Pd2CuPb [P-6m2], under an applied pressure of 4 GPa by r2SCAN -> volume 17.1 Å³ per atom
Cu2InGaS4 [I-4] by LDA -> volume 19.1 Å³ per atom
HfTeF2 [P4/mmm], +2% biaxial (001) strain at constant perpendicular cell length by PBEsol -> energy relative to the unstrained cell 12.08 meV/atom, mean in-plane stress, positive in tension 4.261 GPa
ScGa2AlO6 [R3] by PW91 (remark: doubtful: it includes the strain energy of another functional's geometry) -> formation energy -2.54 eV per atom
Li2PbGeS4 [I-4], (001)-plane biaxial strain: -3% by SevenNet-0 (machine-learned potential) -> volume 24.0 Å³ per atom
Zr2Nb4C3N3 [P3m1], (10-10)-plane biaxial strain: +2.4% by SevenNet-0 (machine-learned potential) -> volume 11.9 Å³ per atom
HfW2TiSi4 [Pm] by SevenNet-0 (machine-learned potential) -> bulk modulus 159 GPa
Ni5Te8 [P-3m1] by PBEsol (remark: doubtful: it includes the strain energy of another functional's geometry) -> formation energy -0.25 eV per atom
FeIrPd2 [Fm-3m] by PBEsol -> volume 14.1 Å³ per atom
ordered Hf0.5Zr0.5O2 [P2_1/m], (010)-plane biaxial strain: -0.5% by PBE -> lattice constant a 5.228 Å, lattice constant b 3.621 Å, lattice constant c 7.173 Å, density 8.162 g/cm³, mean distance to the nearest neighbour 2.068 Å, shortest distance from Hf to its first shell of neighbours 2.060 Å
Na3SbS4 [I-43m], -1% uniaxial strain along [111] by HSE06@PBE -> theoretical smallest direct gap 2.984 eV
ordered Sc0.5Al0.5N [P4/mmm] by PBEsol (remark: doubtful) -> static dielectric constant 67.1
ordered Sc0.5In0.5N [P4/mmm], shear strain of +1.12% between the [100] and [001] directions by MACE-MPA-0 (machine-learned potential) -> lowest optical phonon at the zone centre (negative if imaginary) 145.5 cm⁻¹
spinel FeCr2S4, under an applied pressure of 2.5 GPa by PBE -> lattice constant a 9.808 Å, density 4.056 g/cm³, mean distance to the nearest neighbour 2.288 Å, shortest distance from S to its first shell of neighbours 2.251 Å, longest distance from S to its first shell of neighbours 2.381 Å, change in volume -2.843 %; vs experiment: FeCr2S4 (daubreeite, spinel type, Fd-3m) at ambient pressure: a = 9.966 Å (298 K, X-ray diffraction); FeCr2S4 (daubréelite, Fd-3m) at ambient pressure: density 3.81 g/cm³ (measured density, natural mineral)
brookite TiO2 [Pbca] by PBE (remark: without LO-TO splitting) -> highest zone-center phonon 823 cm⁻¹; vs experiment: TiO2 (rutile, P42/mnm): highest zone-centre phonon 826 cm⁻¹ (Raman)
W5MoN6 [P-6m2], at 10 GPa by PBE -> lattice constant a 2.843 Å, lattice constant c 17.30 Å, density 15.07 g/cm³, mean distance to the nearest neighbour 2.174 Å, shortest distance from W to its first shell of neighbours 2.146 Å, longest distance from W to its first shell of neighbours 2.193 Å
TiPtSTe3, two-dimensional crystal by PBE (remark: doubtful) -> work function 4.41 eV
SnO2, two-dimensional crystal by HSE03 -> ionization energy 9.41 eV
CsS2O6 [R-3m] by LDA (remark: doubtful: it includes the strain energy of another functional's geometry) -> formation energy -1.16 eV per atom
LiTaO3 [R-3c], -1% uniaxial strain along [0001] by PBEsol -> theoretical smallest direct gap 3.323 eV; vs experiment: unstrained LiTaO3 (R3c): smallest direct gap 4.9 eV (298 K)
Hg2CdTe3 [C2] by LDA -> volume 29.2 Å³ per atom
LuBiAl2O6 [P4/mmm], under an applied pressure of 2.5 GPa by PBE -> change in volume -1.226 %
Na2La2O3Se [Imm2] by MACE-MPA-0 (machine-learned potential) (remark: without LO-TO splitting) -> highest zone-center phonon 418 cm⁻¹
GaCo6InN2 [P4/mmm] by PET-OMat-S (machine-learned potential) -> shear modulus (Hill average) 85.00 GPa, Young's modulus (Hill average) 221.4 GPa, elastic constant C11 320.0 GPa, elastic constant C12 116.6 GPa, elastic constant C13 119.2 GPa, elastic constant C33 333.7 GPa